Computed values

trigonal SnGe<sub>2</sub>STe<sub>2</sub> [P3m1] (pressurized to 1 GPa) was studied in r2SCAN meta-GGA, where its computed lowest direct band-gap energy E<sub>dir</sub> equals 0.634 eV.
triclinic KBr<sub>3</sub> [P-1] was studied in evGW0@r2SCAN, where its computed lowest direct band-gap energy E<sub>dir</sub> equals 4.233 eV.
Al3AsSb2 [P3m1] (-2.4% biaxial strain in the (0001) plane) was studied in HSE06 hybrid DFT, where its computed lowest direct band-gap energy E<sub>dir</sub> equals 1.228 eV.
tetragonal BaScGeF [P4/nmm] (+2% equibiaxial strain in (110), other strain components zero) was studied in HSE06 hybrid DFT, where its computed lowest direct band-gap energy E<sub>dir</sub> equals 1.395 eV.
Bi3AsSe3Te3 [R3m] (on the lattice of Bi3SbSe3Te3) was studied in optPBE-vdW, where its computed lowest direct band-gap energy E<sub>dir</sub> equals 0.418 eV.
Experimentally, InGaS3 (P61) has a band gap of 2.73 eV (imaging spectroscopic ellipsometry). Within HSE06+D3, orthorhombic InGaS<sub>3</sub> [Cmc2<sub>1</sub>] is found to have a computed lowest direct band-gap energy E<sub>dir</sub> of 3.073 eV.
Within DFT (PBEsol), GaAlB2N4 [Pm] is found to have a computed lowest direct band-gap energy E<sub>dir</sub> of 3.979 eV.
Within RS-DDH+SOC, monoclinic Rb<sub>2</sub>BiSbO<sub>4</sub> [C2] (uniaxially strained by +3% along [100], zero transverse strain) is found to have a computed lowest direct band-gap energy E<sub>dir</sub> of 3.848 eV.
As measured, LiO (P63/mmc) at ambient pressure has an optical gap of 3.0 eV (powder, 295 K, UV/Vis diffuse reflectance). LiO [C2/m] (at 6 GPa) was studied in DD-r2SCANH, where its computed lowest direct band-gap energy E<sub>dir</sub> equals 7.472 eV.
orthorhombic PbBr<sub>2</sub> [Pnma] (with the lattice vectors of PbCl<sub>2</sub>) was studied in DD-RSH-CAM, where its computed lowest direct band-gap energy E<sub>dir</sub> equals 4.284 eV.
Hf3SnO8 [P-43m] (on the lattice of Hf3GeO8) was studied in r2SCAN-L, where its computed lowest direct band-gap energy E<sub>dir</sub> equals 4.420 eV.
Within HSE06 hybrid DFT, BaBiO3 [R3] is found to have a computed lowest direct band-gap energy E<sub>dir</sub> of 3.023 eV.
Within HSE06 hybrid DFT, trigonal Ca<sub>3</sub>Cu<sub>2</sub>Zn<sub>2</sub>P<sub>4</sub> [P-3m1] (uniaxially strained by -4.5% along [0001], zero transverse strain) is found to have a computed lowest direct band-gap energy E<sub>dir</sub> of 1.002 eV.
When MoO3 (orthorhombic alpha-MoO3, Pnma) is measured, the smallest direct gap is 3.2 eV (nanostructure, diffuse reflectance spectroscopy). Within rVV10, MoO<sub>3</sub>-II is found to have a computed lowest direct band-gap energy E<sub>dir</sub> of 2.700 eV.
Within DD-r2SCANH, Bi2O2Se [I4/mmm] (at 10 GPa) is found to have a computed lowest direct band-gap energy E<sub>dir</sub> of 2.268 eV.
Within DFT (PBEsol), tetragonal BeMgSi<sub>2</sub>As<sub>4</sub> [I-42m] (with the lattice vectors of BeMgGe<sub>2</sub>As<sub>4</sub>) is found to have a computed lowest direct band-gap energy E<sub>dir</sub> of 0.218 eV.
trigonal LaAgCdSb<sub>2</sub> [P3m1] (pressurized to 1 GPa) was studied in HSE06 hybrid DFT, where its computed lowest direct band-gap energy E<sub>dir</sub> equals 1.042 eV.
Within DD-r2SCANH, orthorhombic Al<sub>2</sub>PAsO<sub>8</sub> [Cmmm] (sheared by +1.2% between the [001] and [100] axes) is found to have a computed lowest direct band-gap energy E<sub>dir</sub> of 5.734 eV.
monoclinic Cd<sub>2</sub>ZnO<sub>3</sub> [Cc] (pressurized to 10 GPa) was studied in r2SCAN+D4, where its computed lowest direct band-gap energy E<sub>dir</sub> equals 2.028 eV.
Within M06-2X, trigonal Zr<sub>2</sub>N<sub>2</sub>S [P-3m1] is found to have a computed lowest direct band-gap energy E<sub>dir</sub> of 5.289 eV.
Experiment gives unstrained AlN (hexagonal, P63mc) a band gap of 6.3 eV. Within DD-r2SCANH, AlN (under biaxial strain of -1.6% in the (11-20) plane) is found to have a computed lowest direct band-gap energy E<sub>dir</sub> of 6.696 eV.
tetragonal Zn<sub>2</sub>SnSiAs<sub>4</sub> [I-42m] (under biaxial strain of -0.8% in the (001) plane) was studied in HISS, where its computed lowest direct band-gap energy E<sub>dir</sub> equals 1.222 eV, its elastic strain energy equals 1.147 meV atom⁻¹ and its avg. in-plane stress (+ = tension) equals -1.011 GPa.
Within GLLB-SC, orthorhombic CH<sub>3</sub>Cl [Cmc2<sub>1</sub>] (pressurized to 1.5 GPa) is found to have a computed lowest direct band-gap energy E<sub>dir</sub> of 9.117 eV.
Within HSEsol, Hf2ZrTiO8 [Cmm2] (+2.4% biaxial strain in the (001) plane) is found to have a computed lowest direct band-gap energy E<sub>dir</sub> of 4.311 eV, an elastic strain energy of 16.14 meV atom⁻¹ and an avg. in-plane stress (+ = tension) of 8.797 GPa.
Within r2SCAN meta-GGA, orthorhombic PbSnSeS [Pmm2] (+3% equibiaxial strain in (100), other strain components zero) (remark: doubtful: the gap is so narrow that the bands may be crossed or inverted) is found to have a computed lowest direct band-gap energy E<sub>dir</sub> of 0.127 eV.
Experimentally, Sc2O3 (Ia-3) has a band gap of 6.0 eV (approximate). hexagonal Sc<sub>2</sub>O<sub>3</sub> [P6<sub>3</sub>/mmc] was studied in LDA (VWN), where its computed lowest direct band-gap energy E<sub>dir</sub> equals 3.100 eV.
Within HSE06 hybrid DFT, orthorhombic FrK<sub>4</sub>Br<sub>5</sub> [Immm] (uniaxially strained by +3.6% along [010], zero transverse strain) is found to have a computed lowest direct band-gap energy E<sub>dir</sub> of 5.227 eV.
BaLa2SnO6 [R3] was studied in LMBJ, where its computed lowest direct band-gap energy E<sub>dir</sub> equals 4.797 eV.
orthorhombic SO<sub>2</sub> [Aea2] (pressurized to 1 GPa) was studied in HSE06+D3, where its computed lowest direct band-gap energy E<sub>dir</sub> equals 5.072 eV.
SrClBr [R-3m] (+0.5% biaxial strain in the (11-20) plane) was studied in DFT (PBEsol), where its computed lowest direct band-gap energy E<sub>dir</sub> equals 4.790 eV.
MgCd5Te6 [R3] was studied in HISS+SOC, where its computed lowest direct band-gap energy E<sub>dir</sub> equals 1.844 eV.
Within MGGAC, rhombohedral Sr<sub>2</sub>OS [R-3m] is found to have a computed lowest direct band-gap energy E<sub>dir</sub> of 3.601 eV.